Calculated properties

crystal, symmetry, system, theory, remark, formation energy [eV per atom], expt.
tetragonal Al2CuLiS4, #82, -, HSE06, -, -1.19, -
tetragonal V2LuLaO8, #119, 1/1 superlattice, LAK, doubtful: it includes the strain energy of another functional's geometry, -3.32, -
MgRuZn, Amm2, -, r2SCAN, doubtful: it includes the strain energy of another functional's geometry, 0.01, -
orthorhombic AuPdVTa5, #25, 3/3 superlattice, PET-OMat-S (machine-learned potential), -, -0.07, -
NiIrGe2, P21/c, 2 + 2 superlattice, PBEsol, -, -0.37, -
cubic SnNi6Sb, #225, 1/1 superlattice, PET-OMat-S (machine-learned potential), -, -0.17, -
tetragonal GaFeMn2, #123, -, AM05, doubtful: it includes the strain energy of another functional's geometry, -0.05, -
monoclinic Ta2YLaO8, #8, 1/1 superlattice, SevenNet-l3i5 (machine-learned potential), -, -3.21, -
rhombohedral Mo2TiTaNb3, #166, 2/2 superlattice, PBEsol, -, -0.08, -
orthorhombic PdNiCo2Hf4, #25, 1/1 superlattice, LDA, doubtful: it includes the strain energy of another functional's geometry, -0.52, -
LaAlTeSe, P1, 2 + 2 superlattice, r2SCAN, -, -1.38, -
cubic PtCo4Mo, #216, -, PBEsol, -, -0.05, -
orthorhombic VNbIn2O8, #38, 1/1 superlattice, r2SCAN, -, -2.35, -
monoclinic PbZrCaBaO6, #8, 1/1 superlattice, r2SCAN, -, -2.77, -
V2Ru3Ir3, R-3m, 2 + 2 superlattice, HSE06, -, -0.37, -
delafossite AgAlO2, R-3m, -, RPA@r2SCAN, -, -2.21, -
cubic CoCr2, #227, -, PBEsol, -, 0.27, -
hexagonal Al2MnGe, #194, -, RPA@PBEsol, doubtful: it includes the strain energy of another functional's geometry, -0.15, -
orthorhombic Pt2NiCo, #47, 4/4 superlattice, r2SCAN, doubtful: it includes the strain energy of another functional's geometry, -0.14, -
CrMoB, P4/nbm, 2 + 2 superlattice, r2SCAN, -, -0.23, -
tetragonal Mn2HfAs2, #139, -, r2SCAN, -, -0.14, -
tetragonal Sn4Au4LaSr, #129, 2/2 superlattice, r2SCAN, -, -0.63, -
tetragonal Ni2PtPdGe2, #99, 1/1 superlattice, HSE06, doubtful: it includes the strain energy of another functional's geometry, -0.55, -
tetragonal Pt6Sr2BC, #99, 2/2 superlattice, vdW-DF3-opt1, doubtful: it includes the strain energy of another functional's geometry, -0.45, -
hexagonal Rh3PuB2, #191, -, r2SCAN, doubtful: it includes the strain energy of another functional's geometry, -0.71, -
orthorhombic IrGe, #62, -, r2SCAN+SOC, -, -0.31, "formation enthalpy -66.21 kJ/mol, or -0.3431 eV/atom (direct synthesis calorimetry)"
orthorhombic rhodium silicide, -, -, RPA@r2SCAN, -, -0.77, RhSi (P213): formation enthalpy -122.17 kJ/mol
NiAs-type scandium monotelluride, -, -, PBEsol, -, -1.22, -
tetragonal Ni3Co3Ir4, #123, 1/1 superlattice, PET-OMat-S (machine-learned potential), -, 0.06, -
chalcopyrite-type zinc tin phosphide, -, -, PBEsol, -, -0.18, formation enthalpy -0.224 eV/atom
tetragonal VZn2Se2S2, #81, 2/2 superlattice, r2SCAN, -, -0.77, -
Mg2LaSmCu4, P-3m1, 2 + 2 superlattice, SevenNet-0 (machine-learned potential), -, -0.20, -